Simulation summary

compound & space group & system & method & mean atomic volume [Å³ per atom] & expt. \\
\hline
NiPt2Te6 & R-3, no. 148 & - & r2SCAN & 25.1 & - \\
O3SnSr & R-3, no. 148 & - & r2SCAN & 14.8 & O3SnSr (Pnma): volume = 13.13 Å³/atom (diffraction) \\
GaHf2In & Amm2, no. 38 & - & N12 & 19.7 & - \\
PbSe2 & I4/mcm, no. 140 & +1.5% biaxial strain in the (001) plane & r2SCAN & 27.7 & - \\
Al2InP2Sb & I-4m2, no. 119 & - & r2SCAN & 25.0 & - \\
MgHg3S3Se & R3m & - & r2SCAN & 26.0 & - \\
Al4Ir5Mo2Ru & I4/mmm, no. 139 & - & PBEsol & 13.7 & - \\
Lu2OSeF2 & R-3m & -2% biaxial strain in the (11-20) plane & PBEsol & 14.2 & - \\
CrMn2Ga & Fm-3m & +1.2% biaxial strain in the (001) plane & PET-OMat-S (machine-learned potential) & 12.0 & - \\
AgFRaS & P4/nmm, no. 129 & - & HISS & 22.4 & - \\
211 MAX phase AlCV2 & - & -3% uniaxial strain along [11-20] & LDA & 11.3 & - \\
AlIn3P3Sb & Pm & -2.4% uniaxial strain along [100] & HSE06 & 26.1 & - \\
Hg2STe & P3m1, no. 156 & - & optB88-vdW & 32.2 & - \\
Br6CdSr2 & P-31m, no. 162 & at 1.5 GPa & r2SCAN+D3(BJ) & 31.9 & - \\
Ru2IrAg & Pmmm & - & vdW-DF3-opt2 & 14.6 & - \\
TiNbO4 & I-4m2 & +1% uniaxial strain along [001] & SevenNet-0 (machine-learned potential) & 12.7 & - \\